At the DFT-PBEsol level, CsFeAl2 [P4/nmm] shows a computed band gap of 0.0 eV.
According to r2SCAN+rVV10, Sr6Pb2SnSe9 (strontium lead tin selenide) [Cm, No. 8] has a computed band gap of 2.0 eV.
According to hybrid DFT (HSE06), Na3BF6 [Fm-3m, No. 225] has a computed band gap of 8.8 eV.
At the hybrid DFT (HSE06) level, K2Zr3O7 (potassium zirconium oxide) [P2_1/m, No. 11] shows a computed band gap of 6.0 eV.
According to DFT (r2SCAN), intermetallic NaGa2 [Imma, No. 74] has a computed band gap of 0.0 eV.
According to DD-r2SCANH with spin-orbit coupling, PtGa2Se4 (platinum gallium selenide) [I4/m, No. 87] has a computed band gap of 2.7 eV.
At the hybrid DFT (HSE06) level, SnSO4 [Pnma, No. 62] shows a computed band gap of 4.9 eV.
According to DFT (r2SCAN), Bi2ZnO4 (bismuth zinc oxide) [I222, No. 23] has a computed band gap of 2.7 eV.
At the r2SCAN+rVV10 level, LuCl3 (lutetium chloride) [C2/m, No. 12] shows a computed band gap of 5.2 eV.
At the hybrid DFT (HSE06) level, Zr2PNI2 [P2_1/m, No. 11] shows a computed band gap of 1.2 eV.
At the GW (G0W0 from r2SCAN) level, Na7LiO4 (sodium lithium oxide) [R3m, No. 160] shows a computed band gap of 4.7 eV.
According to HSE06+D3, ZrBr4 (zirconium bromide) [P2/c, No. 13] has a computed band gap of 3.8 eV.
According to hybrid DFT (HSE06), CdIn2Te2 [Cmc21] has a computed band gap of 0.2 eV.
At the DFT-PBEsol level, intermetallic Zn3Ga [Pm-3m, No. 221] shows a computed band gap of 0.0 eV.
According to optB86b-vdW, PSBr [Ama2] has a computed band gap of 2.0 eV.
According to hybrid DFT (HSE06), SrCuP [P63/mmc] has a computed band gap of 0.3 eV.
At the optB86b-vdW level, rhombohedral BN shows a computed band gap of 4.1 eV. When BN (R3m) is measured, the optical gap is 5.95 eV (3-layer polytype, 8 K, micro-photoluminescence).
At the r2SCAN+rVV10 level, beta-GaS [P63/mmc] shows a computed band gap of 1.9 eV. Measurements on it find a band gap of 2.5 eV.
According to DD-RSH-CAM with spin-orbit coupling, Na3AgCl4 (sodium silver chloride) [Pm-3m, No. 221] has a computed band gap of 5.6 eV.
At the hybrid DFT (HSE06) level, KSeS [I-42d, No. 122] shows a computed band gap of 2.2 eV.
According to DFT (r2SCAN), K2HgIn6 [P-3m1] has a computed band gap of 0.0 eV.
According to r2SCAN+rVV10, CsAgMgTe2 (cesium silver magnesium telluride) [I-4m2, No. 119] has a computed band gap of 2.2 eV.
At the HSE06+D3 level, CdIBr [Pmn2_1, No. 31] shows a computed band gap of 2.7 eV.
At the DFT (r2SCAN) level, LuScSe2 (lutetium scandium selenide) [P4/mmm, No. 123] shows a computed band gap of 0.0 eV.